Simulation summary

CoPtNi2Si4 [I4mm] (+2.4% biaxial strain in the (001) plane, other dimensions held) was studied in DFT-r2SCAN, where its N(E) within ~0.2 eV of E$_{F}$ equals 0.328 states/eV per atom, its E$_{strained}$ − E$_{unstrained}$ equals 17.46 meV atom⁻¹ and its average in-plane stress (tensile positive) equals 9.034 GPa. Within r2SCAN+rVV10, Au2CuSn4 [R-3m] is found to have a N(E) within ~0.2 eV of E$_{F}$ of 0.382 states/eV per atom. Within PBEsol+DMFT, Co$_{6}$PtGe$_{4}$ [P3m1, No. 156] (biaxial ε$_{∥}$ = -3%, (0001) plane) is found to have a largest local d moment surviving at long times in the paramagnet of 0.729 μB, a largest unscreened (instantaneous) d-shell local moment of 1.577 μB and a quasiparticle mass enhancement 1/Z of 1.682. inverse Heusler Mn$_{2}$CoGe [F$\bar{4}$3m, No. 216] ([110] axis strained uniaxially by +3.6%) was studied in PBEsol+SOC (remark: doubtful), where its net magnetic moment μ equals 0.7 μ_B/atom. In experiments on unstrained Mn2CoGe (F-43m), the saturation moment per atom is 0.7475 μB (polycrystal, 5 K, SQUID). wolframite-type manganese(II) molybdate ((001) plane strained biaxially by -2.25%, remaining dimensions unchanged) was studied in DFT-HSE06, where its net magnetic moment μ equals 0.8 μ_B/atom. Sc4Zr2Al2SiC [I4/mmm] (-2.4% uniaxial strain along [100]) was studied in DFT (LDA), where its calculated band gap equals 0.0 eV. Ba$_{2}$CaB$_{2}$Se$_{6}$ [C2/m, No. 12] was studied in PET-OMat-S (machine-learned potential), where its formation energy equals -1.1 eV per atom. Within HSE06+D3(BJ), TaW$_{3}$S$_{2}$Se$_{6}$ [P$\bar{6}$m2, No. 187] is found to have a N(E) within ~0.4 eV of E$_{F}$ of 0.131 states/eV per atom.